{"formula": "HfPtVS6", "sg": "P-31m, trigonal", "xc": "DFT-LDA", "N(E) within ~0.4 eV of E_F [states/eV per atom]": 0.371, "spin polarization ratio near the Fermi energy [%]": 55.34, "maximum local spin moment [Bohr magnetons]": 0.951}
{"formula": "Sc6Mn3AlGa2C3", "sg": "C2/m, monoclinic", "case": "-2.4% uniaxial strain along [100], other dimensions held", "xc": "r2SCAN meta-GGA", "N(E) within ~0.4 eV of E_F [states/eV per atom]": 0.348, "strain-induced change in total energy [meV/atom]": 7.964, "σ (uniaxial, tension positive) [GPa]": -7.101}
{"formula": "Nb2Sn3SSe9", "sg": "P3m1, trigonal", "case": "+4.5% biaxial strain in the (0001) plane, other dimensions held", "xc": "DFT-LDA", "N(E) within ~0.4 eV of E_F [states/eV per atom]": 0.393}
{"formula": "WTiMo2S8", "sg": "Imm2, orthorhombic", "case": "+0.8% uniaxial strain along [001]", "xc": "rev-vdW-DF2", "N(E) within ~0.4 eV of E_F [states/eV per atom]": 0.302, "strain-induced change in total energy [meV/atom]": 0.577, "σ (uniaxial, tension positive) [GPa]": 1.505}
{"formula": "UAu2", "sg": "Cmmm, orthorhombic", "xc": "DFT (PBEsol)", "N(E) within ~0.4 eV of E_F [states/eV per atom]": 1.579, "maximum local spin moment [Bohr magnetons]": 2.133, "experiment": "UAu2 (P6/mmm): ordered moment 1 μB (for U, 2 K, magnetometry and neutron diffraction)"}
{"formula": "ZrW2", "sg": "P63/mmc, hexagonal", "case": "on the lattice of TiW2", "xc": "r2SCAN meta-GGA", "N(E) within ~0.4 eV of E_F [states/eV per atom]": 0.504, "Voigt–Reuss–Hill shear modulus [GPa]": 102.2, "E_VRH [GPa]": 274.7, "C11 [GPa]": 455.2, "C12 [GPa]": 218.4, "C13 [GPa]": 213.6}
{"formula": "Ir3CuZn4", "sg": "Fmmm", "xc": "DFT (PBEsol)", "remark": "doubtful: it relaxed to a cell whose proportions differ from the given one's by over 8%", "N(E) within ~0.4 eV of E_F [states/eV per atom]": 0.415}
{"formula": "Ca3Fe2O4Cl2", "sg": "I4/mmm, tetragonal", "case": "on the lattice of Sr3Fe2O4Cl2", "xc": "BEEF-vdW", "N(E) within ~0.4 eV of E_F [states/eV per atom]": 0.317, "spin polarization ratio near the Fermi energy [%]": -65.95, "maximum local spin moment [Bohr magnetons]": 3.185}
{"formula": "Ru4Rh2NiAl7", "sg": "C2/m, monoclinic", "xc": "HSE06 hybrid DFT", "N(E) within ~0.4 eV of E_F [states/eV per atom]": 0.198}
{"formula": "Sr2Bi2S7", "sg": "Imma", "case": "at 8 GPa", "xc": "r2SCAN meta-GGA", "remark": "doubtful", "N(E) within ~0.4 eV of E_F [states/eV per atom]": 0.265}
{"formula": "Ta4Ru2NiAl9", "sg": "P4mm", "case": "-1.5% biaxial strain in the (001) plane", "xc": "DFT-LDA", "N(E) within ~0.4 eV of E_F [states/eV per atom]": 0.672}
{"formula": "U2RuGa8", "sg": "P4/mmm, tetragonal", "case": "+0.8% uniaxial strain along [001]", "xc": "DFT (PBEsol)", "remark": "not the ground state", "N(E) within ~0.4 eV of E_F [states/eV per atom]": 1.171, "spin polarization ratio near the Fermi energy [%]": 35.04, "strain-induced change in total energy [meV/atom]": 0.388, "σ (uniaxial, tension positive) [GPa]": 1.028}